Task: estimate the DFT-LDA result for WPd2 [Immm] (on the lattice of NbPd2).
Answer: DOS near E_F (about ±0.2 eV) 0.572 states/eV per atom and Fermi velocity averaged over the Fermi surface 4.856 10⁵ m/s

Q: What does GFN1-xTB (tight binding) give for open-framework Si (Si24) [Cmcm] (-1% (010) biaxial strain)?
A: The computed direct gap E_g,dir is 0.543 eV.
Measurements on unstrained Si (Cmcm) find a smallest direct gap of 1.51 eV (single crystal, optical absorption).

Task: estimate the GGA-PBEsol result for Fe6Co4NiPt [C2/m].
Answer: volume 11.5 Å^3/atom

Q: What does DFT-LDA give for BaCaBO3F [P-6]?
A: The K_0 is 93 GPa.

Task: estimate the r2SCAN+SOC result for ZrPt2 [Immm].
Answer: DOS near E_F (about ±0.2 eV) 0.589 states/eV per atom and Fermi velocity averaged over the Fermi surface 3.442 10⁵ m/s

Q: What does OFR2 give for NbPd2 [Immm] (-3% (100) biaxial strain)?
A: The volume is 15.0 Å^3/atom.

Task: estimate the r²SCAN result for Zr2CuAl [I4/mmm].
Answer: ΔE_f -0.28 eV/atom

Task: estimate the PET-OMAD-S (machine-learned potential) result for TiVW2N2 [Imm2].
Answer: K_0 263 GPa

Q: What does GGA-PBEsol give for ordered Zn0.5Hg0.5C2N2Se1.5S0.5 [P1]?
A: The effective mass of electrons is 1.53 m_e.

Q: What does GGA-PBEsol give for CdCl3 [C2]?
A: The volume is 32.2 Å^3/atom.

Q: What does r²SCAN give for NaMg2AlS4 [I-42m] (-2.4% (100) biaxial strain) (remark: without LO-TO splitting)?
A: The highest Γ-point phonon frequency is 455 cm⁻¹.

Q: What does r²SCAN give for HgZn3S3Te [R3m] (-1.6% uniaxial strain along [1-100])?
A: The c lattice constant is 40.34 Å, the volumetric mass density is 5.637 g/cm^3, the average nearest-neighbor distance is 2.405 Å, the shortest bond length from Hg to its first coordination sphere is 2.498 Å and the mean lateral strain ε_lat is 0.430 %.

Task: estimate the AK13 result for CsYTe2 [P63/mmc].
Answer: effective mass of electrons 0.79 m_e

Q: What does RPA@r2SCAN give for wurtzite BeO [P63mc]?
A: The ΔE_f is -3.08 eV/atom.
In experiments on it, the formation enthalpy is -610.9 kJ/mol (298 K).

Task: estimate the GFN1-xTB (tight binding) result for GeSi2 [P3m1] (+1.2% uniaxial deformation along [0001]).
Answer: ΔE vs. the undeformed cell 1.297 meV/atom and axial stress under uniaxial loading (tensile positive) 1.519 GPa

Task: estimate the DFT-LDA result for NbW2Mo2C5 [P3m1].
Answer: DOS near E_F (about ±0.2 eV) 0.294 states/eV per atom